First-principles data

compound & space group & case & method & remark & result & experiment \\
\hline
FeVAs2O8F2 & No. 2 & - & DFT-HSE06 & - & maximum spin magnetic moment on a single atom 4.282 Bohr magnetons & - \\
MnTe2 & No. 64 & biaxial ε_∥ = -0.8%, (001) plane & DFT-HSE06 & - & maximum spin magnetic moment on a single atom 3.847 Bohr magnetons & unstrained MnTe2 (pyrite, Pa-3): ordered moment = 5 μB (for Mn) \\
SrBiFeNbO6 & No. 146 & biaxial ε_∥ = -0.75%, (0001) plane & mBEEF & - & maximum spin magnetic moment on a single atom 3.645 Bohr magnetons; E(ε) − E(0) 1.447 meV per atom; mean in-plane stress σ_∥ (positive = tensile) -1.796 GPa & - \\
GdF3 & No. 194 & - & DFT-r2SCAN & - & maximum spin magnetic moment on a single atom 6.756 Bohr magnetons & - \\
NpCu4Al8 & No. 139 & biaxial ε_∥ = +4.5%, (001) plane & DFT-HSE06 & doubtful: the result may have an error that comes from the set-up or the analysis & maximum spin magnetic moment on a single atom 3.781 Bohr magnetons & - \\
Ba3Fe2SnO9 & No. 164 & - & DFT-r2SCAN & - & maximum spin magnetic moment on a single atom 3.411 Bohr magnetons & - \\
CoAl2SO8 & Cmmm & +1.6% biaxial strain in the (001) plane & DFT-HSE06 & - & maximum spin magnetic moment on a single atom 0.928 Bohr magnetons; mean in-plane stress σ_∥ (positive = tensile) 6.731 GPa & - \\
Ba3FeTa2O9 & P-3m1 & +3% biaxial strain in the (0001) plane, other dimensions held & DFT-r2SCAN & doubtful: the cells may be in different spin or electronic states, so their differences needn't come from the stated change & maximum spin magnetic moment on a single atom 3.642 Bohr magnetons; E(ε) − E(0) 15.36 meV per atom; mean in-plane stress σ_∥ (positive = tensile) 8.210 GPa & - \\
Nb3VS8 & No. 187 & - & SCAN+rVV10 & - & maximum spin magnetic moment on a single atom 1.066 Bohr magnetons & - \\
Mn2As2O7 & No. 12 & ferromagnetic configuration & optPBE-vdW & - & maximum spin magnetic moment on a single atom 4.488 Bohr magnetons & - \\
Pb2MnWO6 & No. 12 & UUD spin structure & DFT (LDA) & - & maximum spin magnetic moment on a single atom 4.077 Bohr magnetons; energy relative to the solution from a ferromagnetic initial guess -16.31 meV per Mn atom & - \\
CuSnZn2O4 & Pmm2 & - & MS1 & - & maximum spin magnetic moment on a single atom 0.696 Bohr magnetons & - \\
Sc3TiO & No. 221 & - & SCAN & not the ground state; doubtful: differences from other cells or methods may come from unequal k-meshes, smearings or other settings & maximum spin magnetic moment on a single atom 1.424 Bohr magnetons & - \\
CrTi5HfN7 & No. 160 & - & DFT-HSE06 & - & maximum spin magnetic moment on a single atom 2.376 Bohr magnetons & - \\
Tb3Ga5O12 & Ia-3d & - & TASK & - & maximum spin magnetic moment on a single atom 5.803 Bohr magnetons & - \\
NiPtF6 & No. 149 & - & DFT-PBEsol & - & maximum spin magnetic moment on a single atom 1.588 Bohr magnetons & - \\
Ba2CoZnO2S2 & P3m1 & on the lattice of Sr2CoZnO2S2 & DFT-r2SCAN & - & maximum spin magnetic moment on a single atom 2.454 Bohr magnetons; median optical excitation energy 6.796 eV & - \\
UAuSb2 & P4/nmm & +3% biaxial strain in the (001) plane & DFT-PBEsol & doubtful: the result may have an error that comes from the set-up or the analysis & maximum spin magnetic moment on a single atom 2.175 Bohr magnetons & - \\
Sc2CoCrO6 & No. 148 & - & BEEF-vdW & - & maximum spin magnetic moment on a single atom 2.677 Bohr magnetons & - \\
layered LiCrO2 & R-3m & spins ferromagnetic & PBE0 & - & maximum spin magnetic moment on a single atom 2.891 Bohr magnetons & LiCrO2 (R-3m): ordered moment = 2.68 μB (for Cr, give or take 0.13) \\
orthorhombic LuNiO3 & - & under +6.75% shear between [010] and [100] & HSE12 & - & maximum spin magnetic moment on a single atom 1.271 Bohr magnetons & LuNiO3 (Pnma): ordered moment = 1.4 μB (for Ni, the larger of two Ni sites' moments, at 2 K, by neutron diffraction, on a powder) \\
MnH12TeO9 & No. 146 & at 3 gigapascals & TPSS & - & maximum spin magnetic moment on a single atom 4.582 Bohr magnetons & - \\
NaCrS2 & No. 164 & - & DFT-HSE06 & - & maximum spin magnetic moment on a single atom 2.957 Bohr magnetons & NaCrS2 (R-3m): ordered moment = 2.48 μB (for Cr, powder neutron diffraction) \\
Hf4Fe4Cu2Rh2AlIn3 & No. 42 & biaxial ε_∥ = +1%, (001) plane & HSE12s & doubtful & maximum spin magnetic moment on a single atom 2.917 Bohr magnetons & - \\